Computed values

[PBE] BaGeF6 (barium hexafluorogermanate) in R-3m, #166, +0.8% isotropic strain within the (0001) plane: calculated bandgap energy = 5.53 eV
[HSE06] GeS (germanium monosulfide), atomically thin sheet, at the lattice parameters of GeSe: ionisation energy = 5.40 eV
[rev-vdW-DF2] B2InN3 in Amm2, #38: mass per unit volume = 4.579 g cm⁻³, average nearest-neighbour interatomic distance = 1.535 Å, length of lattice vector a = 6.098 Å, cell length b = 2.735 Å, lattice parameter c = 15.52 Å, ⟨d⟩ from the In site to its 3 NNs = 2.023 Å
[SCAN] WSSe in P-6m2: calculated bandgap energy = 0.89 eV; vs experiment: WSSe (P3m1): optical gap 1.9 eV (film, 1 layer, 0 K, photoluminescence)
[PET-MAD-S 1.6 (machine-learned potential)] Ga2NP in P-4m2, #115, ε_[100] = -1.2%, uniaxial: volume = 15.4 Å3/atom
[PBE+D3(BJ)] ClMg2P in R3m, #160 (remark: doubtful): harmonic mean of the directional hole effective masses = 0.373 m_e
[PBEsol] AlGa4N5 in I-4m2, #119: calculated direct band gap = 1.894 eV; vs experiment: Al0.2Ga0.8N (alloy, P63mc): optical gap 3.88 eV (film, 298 K, n-type, on sapphire, transmission cut-off near 320 nm, optical transmission)
[PBEsol] Hg6Si2O7 in C2/m, -2% biaxial strain in the (010) plane: maximum first-shell bond length around mercury = 2.123 Å, ε_⊥ (normal to the (010) plane) = 4.136 %
[GW (G0W0 from PBE)] GaN3Sc2 in P-3m1, #164: calculated direct band gap = 3.016 eV
[r²SCAN] ZrP in Fm-3m, at 7.5 GPa (remark: without LO-TO splitting): highest-frequency Γ mode without LO–TO splitting = 344 cm-1
[PBEsol] BiIn4Sb3 in Pmm2, #25: volume = 35.4 Å3/atom
[AM05] Ge3S2Se in P-3m1, #164: single-crystal elastic constant C44 = 69.24 GPa, ν_VRH = 0.200, longitudinal wave speed c_L in a polycrystal = 5.153 km/s, transverse acoustic velocity v_T in polycrystalline form = 3.157 km/s, Debye temperature from elastic constants = 379.4 K